Simulation summary

We ran DFT-PBE on InSn [Pm-3m] and found that its formation energy from the elements is 0.06 eV/atom.

When cubic TiPbO3 [Pm-3m] (starting from the Pm-3m structure) is calculated with hybrid DFT (HSE06), the calculated band-gap energy is 2.74 eV.

We ran MACE-MPA-0 (machine-learned potential) on ordered InSe0.5S0.5 [Pmn2_1] (biaxially strained by +0.8% in the (001) plane) and found that its E(ε) − E(0) is 0.411 meV per atom and its ⟨σ∥⟩ (tension positive) is 0.294 GPa.

When BiSbS3 [C2] is calculated with DFT (r2SCAN), the CBM effective mass is 0.60 m₀.

We ran DFT (r2SCAN) on CuZn2GaSe4 [R3m] (+2% biaxial strain in the (0001) plane) and found that its cell volume per atom is 23.3 A^3/atom.

We ran PET-OMat-S (machine-learned potential) on ordered Sc0.5Al0.5N [Cm] (+3% strain along the [001] axis, no transverse cell relaxation) and found that its E(ε) − E(0) is 4.891 meV per atom and its uniaxial stress σ (positive in tension) is 4.333 GPa.

When AlB2N3 [P6_3mc] (biaxially strained by -0.5% in the (0001) plane) is calculated with GW (G0W0@PBEsol), the calculated minimum direct energy gap is 6.622 eV.

When Hg5S3Se2 [R3m] is calculated with Stillinger-Weber (force field), the elastic tensor component C44 is 19.63 GPa, the polycrystalline Poisson's ratio ν (Hill average) is 0.341, the vL (polycrystal) is 3.370 km s⁻¹, the transverse sound velocity vt of the polycrystalline aggregate is 1.657 km s⁻¹ and the Debye temperature from elastic constants is 186.3 K.

We ran DFT-PBE on a freestanding sheet of MoS3 (+0.75% uniaxial strain along the shortest lattice vector) (remark: doubtful: the cells may differ in a second way, such as a distortion that only some of them made, so their differences needn't come from the stated change) and found that its CBM effective mass is 1.73 m₀.

We ran LDA (VWN) on In2NP [P-3m1] and found that its density of electronic states g(E) within roughly 0.2 eV on either side of the Fermi level is 0.409 states/eV per atom and its mean magnitude of the group velocity on the Fermi surface is 6.651 10⁵ m/s.

When Ti3TaNb2C6 [P2/m] is calculated with PET-OMat-S (machine-learned potential), the cell volume per atom is 10.8 A^3/atom.

When Cd2MgSTe2 [Imm2] (biaxially strained by +3% in the (100) plane) is calculated with PET-OMat-S (machine-learned potential), the cell volume per atom is 32.8 A^3/atom.

When PdIrFe2 [P4/mmm] is calculated with DFT-PBE (remark: not the ground state), the cell volume per atom is 13.5 A^3/atom.

When CuPb2S3 [P-6] is calculated with DFT-PBE, the density of electronic states g(E) within roughly 0.2 eV on either side of the Fermi level is 0.766 states/eV per atom.

We ran DFT-PBEsol on B3Sb2As [Imm2] (+1.5% biaxial strain in the (001) plane, other dimensions held) and found that its lowest Γ-point phonon frequency excluding acoustic modes (imaginary reported as negative) is 122.8 cm^-1.

We ran r2SCAN+D3(BJ) on ZrTaSnSe6 [P3m1] (+1% uniaxial strain along [11-20]) and found that its calculated band-gap energy is 0.00 eV.

When Cd2CaPSb [P3m1] is calculated with MACE-MPA-0 (machine-learned potential), the elastic tensor component C44 is 20.51 GPa.

We ran DFT-PBEsol on TiO2 [Fd-3m] ((110)-plane biaxial strain: -2.25%, cell clamped out of plane) and found that its E(ε) − E(0) is 16.85 meV per atom and its ⟨σ∥⟩ (tension positive) is -4.929 GPa.

We ran SevenNet-0 (machine-learned potential) on CuZn2O3 [R3] (at 5 GPa) and found that its cell volume per atom is 11.8 A^3/atom.

We ran DFT (LDA) on NiCo4Si10 [R-3m] (biaxially strained by +0.8% in the (10-10) plane) and found that its cell volume per atom is 12.4 A^3/atom.

When Au4CuIn2Sn [Pmm2] (at 12 GPa) is calculated with DFT (r2SCAN), the density of electronic states g(E) within roughly 0.2 eV on either side of the Fermi level is 0.304 states/eV per atom.

We ran PET-OMat-S (machine-learned potential) on ZrAs [P6_3/mmc] (relaxed from the NiAs structure type) and found that its cell volume per atom is 21.0 A^3/atom.

We ran SevenNet-l3i5 (machine-learned potential) on GaScO3 [P6_3cm] and found that its B0 is 176 GPa.

We ran DFT (r2SCAN) on Pt3Ni3Pb2 [P-4m2] (remark: doubtful) and found that its density of electronic states g(E) within roughly 0.2 eV on either side of the Fermi level is 0.368 states/eV per atom.

When Zr2PbSrO6 [Pmm2] (under 2.5 GPa pressure) is calculated with DFT-PBE, the length of lattice vector a is 4.138 Å, the unit-cell edge length b is 8.306 Å, the c-axis length is 4.230 Å, the density ρ is 6.547 g/cm^3, the mean distance to the closest neighbouring atom is 2.158 Å and the shortest bond length from Sr to its first coordination sphere is 2.705 Å.

As measured, LiCrO2 (R-3m) has an ordered moment of 2.68 μB (for Cr, give or take 0.13). We ran SCAN on LiCrO2 [C2/m] and found that its largest local spin magnetic moment μ_spin is 2.771 Bohr magnetons.

When a freestanding sheet of SnGePCl is calculated with DFT-PBEsol (remark: doubtful), the hole effective mass mh* harmonically averaged over directions is 0.485 m₀.

When WNbS3Te [Pm] (biaxially strained by +1% in the (001) plane) is calculated with PBE+D3(BJ), the cell volume per atom is 19.8 A^3/atom.

We ran PBE+D3(BJ) on Sn3NbS8 [P-6m2] and found that its formation energy from the elements is -0.46 eV/atom.

We ran DFT-PBE on B2 MnNi [Pm-3m] ((001)-plane biaxial strain: +2%, cell clamped out of plane) and found that its lowest Γ-point phonon frequency excluding acoustic modes (imaginary reported as negative) is 221.3 cm^-1.

We ran PBE+D3(BJ) on a sheet of In6TeSSe4 (remark: doubtful) and found that its VBM depth below vacuum is 5.29 eV.

When In2Zn2CdO6 [R3m] is calculated with DFT (r2SCAN), the calculated minimum direct energy gap is 0.709 eV.